When rhombohedral BaBiO3 is calculated with HSE06, the computed Eg^dir is 2.096 eV.
We ran HSE06 on the (10-10) surface of K2HfH6 in P-62m (10.9 Å film) and found that its computed Eg^dir is 4.014 eV.
When the (100) surface of CdHg2SSe2 in Cmc21 (19.2 Å film) is calculated with HISS, the computed Eg^dir is 1.513 eV.
When Al2Si2P3Br3 in P31m is calculated with GW (G0W0 from r2SCAN), the computed Eg^dir is 3.510 eV.
We ran HSE12s on a sheet of WSSe in Pmma (2 layers) and found that its computed Eg^dir is 1.935 eV and its direction-averaged hole mass mh (harmonic mean) is 0.983 m_e. Experiment gives WSSe (alloy, P63/mmc) an optical gap of 1.77 eV (1 layer, micro-photoluminescence peak).
We ran BEEF-vdW on the (110) monoclinic SrAsH surface in P21/m (d_slab = 9.5 Å) and found that its computed Eg^dir is 1.036 eV.
When the (010) monoclinic LaSeO3F surface in P21/m (d_slab = 11.1 Å) is calculated with PBEsol (remark: doubtful: the cells may differ in a second way, such as a distortion that only some of them made, so their differences needn't come from the stated change), the computed Eg^dir is 3.896 eV.
We ran HISS+SOC on an isolated sheet of trigonal Li2TeCl6 in P-31m (3L) and found that its computed Eg^dir is 3.640 eV and its direction-averaged hole mass mh (harmonic mean) is 8.925 m_e.
We ran HSE06 on an isolated sheet of orthorhombic Pb2SBr2 in Cmcm (2L) and found that its computed Eg^dir is 2.771 eV.
We ran HSE06 on an isolated sheet of orthorhombic SnGeTe2 in Pmc21 (2L) (remark: doubtful: the cells may differ in a second way, such as a distortion that only some of them made, so their differences needn't come from the stated change) and found that its computed Eg^dir is 0.851 eV.
We ran HSE06 on Ga2Al2P3As in P3m1 and found that its computed Eg^dir is 2.207 eV.
We ran r2SCAN+D3(BJ)-ATM on the (010) monoclinic RbLiCdS2 surface in C2/m (d_slab = 4.2 Å) and found that its computed Eg^dir is 2.877 eV.
We ran LDA on the (11-20) rhombohedral CuHfNS surface in R-3m (d_slab = 9.0 Å) and found that its computed Eg^dir is 0.839 eV.
We ran vdW-DF on the (110) tetragonal Sr4CaO5 surface in I4/m (d_slab = 5.6 Å) and found that its computed Eg^dir is 2.227 eV.
When monoclinic PtS2Cl2 in C2/m is calculated with rVV10, the computed Eg^dir is 0.843 eV.
We ran HSE06 on the (001) monoclinic ZrSi2O6 surface in C2/c (d_slab = 7.6 Å) and found that its computed Eg^dir is 5.309 eV.
We ran HSE06 on the (11-20) hexagonal CaCdPH surface in P63mc (d_slab = 4.2 Å) and found that its computed Eg^dir is 2.928 eV.
When tetragonal GeSi3 in P-4m2 is calculated with LDA, the computed Eg^dir is 0.618 eV.
We ran HSEsol on monoclinic InSbSTe2 in Pm and found that its computed Eg^dir is 0.827 eV.
We ran HSEsol+SOC on the (100) surface of Ag2AuVS4 in I-42m (13.8 Å film) and found that its computed Eg^dir is 0.636 eV.
We ran HSE06 on the (001) tetragonal LiYS2 surface in I41/amd (d_slab = 11.0 Å) and found that its computed Eg^dir is 3.101 eV.
We ran LDA on the (100) surface of ScCuSSe in C2/m (18.6 Å film) and found that its computed Eg^dir is 0.773 eV.
When a (100)-oriented film of Ca4GeS5 (with a thickness of about 9 Å, orientation given in the ordered crystal's own axes) is calculated with AM05, the computed Eg^dir is 2.476 eV.
We ran vdW-DF3-opt2 on the (001) monoclinic CaBi2O4 surface in C2/m (d_slab = 18.3 Å) and found that its computed Eg^dir is 2.030 eV.